DFT results

KNaEuNbO5 (P4/nmm) was studied in HSE06 (remark: without scattering by spins), where its lattice thermal conductivity along the a axis at 300 K from the Boltzmann transport equation with HSE06 equals 3.32 W m-1 K-1, its κ_L along b at 300 K (BTE, HSE06) equals 3.32 W m-1 K-1, its κ_L along c at 300 K (HSE06, phonon BTE) equals 2.17 W m-1 K-1, its direction-averaged LTC in the isotopically pure limit at 300 K (phonon BTE at the HSE06 level) equals 2.94 W m-1 K-1 and its largest principal value of the lattice thermal conductivity tensor at 300 K (HSE06, phonon BTE) equals 3.32 W m-1 K-1.

Within r²SCAN+rVV10, Al9Sb5Te6 (Pmm2) is found to have a theoretical energy band gap of 0.55 eV.

MoO3 (Pmc21) was studied in r²SCAN+rVV10, where its net spin moment equals 0.00 μ_B/atom.

Within HSE06, CoNiAgO4 (Pna21) (temperature: 300) is found to have a largest principal value of the lattice thermal conductivity tensor at 300 K (HSE06, phonon BTE) of 52.18 W m-1 K-1, a direction-averaged LTC in the isotopically pure limit at 300 K (phonon BTE at the HSE06 level) of 38.98 W m-1 K-1, a Γ_4ph/Γ_total of heat-carrying modes (300 K, BTE, HSE06) of 8.9 %, a phonon mean free path at which the normalized cumulative κ_L reaches 0.5 (BTE with HSE06, T = 300 K) of 44.3 nm, a lattice thermal conductivity along the a axis at 300 K from the Boltzmann transport equation with HSE06 of 52.18 W m-1 K-1 and a κ_L along b at 300 K (BTE, HSE06) of 49.38 W m-1 K-1.

Within ensemble Monte Carlo (on r²SCAN's valleys corrected by HSE06), Ga2AgAsS2 (I-4m2) (bands: hse06, direction: fastest, kelvin: 300, field: 100, length: 50) is found to have an electron v_d,max of 1.86 10⁷ cm/s, a field required for 90% of maximum electron velocity of 21 kV/cm, an electron peak-velocity field of 29 kV/cm, a percentage fall in electron velocity from its maximum on doubling the field of 30 %, an electron v_d (100 kV/cm) of 0.93 10⁷ cm/s and an average energy per electron in an electric field of 100 kV/cm of 0.688 eV.

Be2Si2As3P (C2) was studied in r2SCAN, where its formation energy per atom equals -0.33 eV per atom.

Within r²SCANh, InGa2N3 (Cc) is found to have a net spin moment of 0.00 μ_B/atom.

The (001) facet of Co4W2Ti2CaNaGeAs5 (Pm) (NM calculation) was studied in r2SCAN (remark: may be polar), where its surface energy per unit area equals 0.98 J/m².

Within HSE06, zircon-type TaBO4 (temperature: 300) is found to have a largest principal value of the lattice thermal conductivity tensor at 300 K (HSE06, phonon BTE) of 55.76 W m-1 K-1, a direction-averaged LTC in the isotopically pure limit at 300 K (phonon BTE at the HSE06 level) of 48.61 W m-1 K-1, a Γ_4ph/Γ_total of heat-carrying modes (300 K, BTE, HSE06) of 2.4 %, a phonon mean free path at which the normalized cumulative κ_L reaches 0.5 (BTE with HSE06, T = 300 K) of 196.0 nm, a lattice thermal conductivity along the a axis at 300 K from the Boltzmann transport equation with HSE06 of 44.77 W m-1 K-1 and a κ_L along b at 300 K (BTE, HSE06) of 44.77 W m-1 K-1.

Within r²SCAN+rVV10, SnCl2 (P-3m1) is found to have a volume of 29.6 Å³/atom. In the lab, SnCl2 (Pnma) shows a volume of 26.49 Å³/atom (diffraction).

The (310) surface of half-Heusler LuNiBi (F-43m) (no spin) was studied in r2SCAN (remark: may be polar), where its surface energy per unit area equals 1.37 J/m².

Within r2SCAN, BiVO4 (P21/c) is found to have a net spin moment of 0.00 μ_B/atom.